First-principles data

| formula | symmetry | system | functional | remark | volume [Å³/atom] | experimental value |
|---|---|---|---|---|---|---|
| ordered Cd0.75Hg0.25S0.75Se0.25 | No. 156 | - | PET-OMat-S (machine-learned potential) | - | 27.3 | - |
| zirconium tantalum carbide Zr4TaC5 | No. 139 | - | LDA | - | 12.2 | - |
| Zn3SiO5 | No. 129 | +0.5% isotropic strain within the (001) plane | PET-OMAD-S (machine-learned potential) | - | 10.6 | - |
| niobium titanium nitride Nb4TiN5 | No. 139 | - | GGA-PBE | - | 10.6 | - |
| CoPdPt2Ge2Si2 | I4mm | - | GGA-PBEsol | - | 14.1 | - |
| ordered W0.5Mo0.5S0.25Se1.75 | No. 156 | -1% isotropic strain within the (0001) plane | GFN1-xTB (tight binding) | - | 18.7 | - |
| In3Al3PAs5 | No. 156 | -1.5% isotropic strain within the (0001) plane | PET-OMAD-S (machine-learned potential) | - | 24.5 | - |
| ZrSiO4 | No. 65 | - | rev-vdW-DF2 | - | 10.5 | ZrSiO4 (I41/amd): volume 10.99 Å³/atom (diffraction) |
| intermetallic Zr2FeCu3 | No. 166 | - | EAM (force field) | - | 14.0 | - |
| ordered SnS0.5Se0.5 | No. 31 | under 4 GPa pressure | r²SCAN+rVV10 | - | 23.6 | - |
| GeC | No. 156 | - | r²SCAN | - | 11.9 | - |
| strontium manganese oxide Sr2Mn2O5 | No. 55 | +1.5% isotropic strain within the (010) plane | r²SCAN | not the ground state | 12.9 | unstrained Sr2Mn2O5 (Pbam): volume 12.58 Å³/atom (diffraction) |
| AlB3N3As | No. 156 | - | r²SCAN+D3(BJ) | - | 11.0 | - |
| 2H-CuAlO2 | - | under 4 GPa pressure | GGA-PBEsol | - | 9.7 | CuAlO2 (P63/mmc) at ambient pressure: volume 9.99 Å³/atom (diffraction) |
| GeNb3C3Sn | Pmm2 | - | GGA-PBEsol | - | 16.5 | - |
| titanium vanadium silicide TiVSi2 | No. 47 | - | PW91 | - | 13.8 | - |